Computed values

BiNbO4 (P-1) was studied in r2SCAN meta-GGA (remark: without LO-TO splitting), where its highest optical phonon frequency at Γ equals 885 1/cm. When it is measured, the highest zone-centre phonon is 900 cm⁻¹ (powder, Raman scattering at room temperature).